DFT (PBEsol) gives Nb (niobium metal) (space group #229) a volume of 18 A^3/atom. As measured, Nb (Im-3m) has a volume of 18.07 Å³/atom (diffraction).
DFT (r2SCAN) gives AuP₂₇Zr₂₆ (space group #225) a volume of 19 A^3/atom.